Computed values

According to MACE-MPA-0 (machine-learned potential), rhombohedral Hf2Fe4InAs (hafnium iron indium arsenide) (R-3m, no. 166) has a bulk modulus of 133 GPa.
At the DFT (LDA) level, cubic Mg3ZnO4 (magnesium zinc oxide) (Pm-3m, no. 221) shows a bulk modulus of 181 GPa.
At the PET-MAD-S 1.6 (machine-learned potential) level, K2NiF4-type MgRb2F4 shows a bulk modulus of 46 GPa.
According to DFT-PBEsol, Heusler MnFe2Al (Fm-3m) (remark: not the ground state) has a bulk modulus of 223 GPa.
At the DFT-r2SCAN level, AlB2-type MgB2 (P6/mmm) shows a bulk modulus of 155 GPa. Experimentally, it has a bulk modulus of 151 GPa (X-ray powder diffraction in diamond anvil cell).
According to PET-MAD-S 1.6 (machine-learned potential), rhombohedral AlBNAs (R3m, no. 160) has a bulk modulus of 144 GPa.
According to MACE-MPA-0 (machine-learned potential), CuAu-I ordered GaInAs2 (P-4m2, no. 115) has a bulk modulus of 56 GPa.
According to DFT (LDA), Co3N4 (Fd-3m) has a bulk modulus of 330 GPa.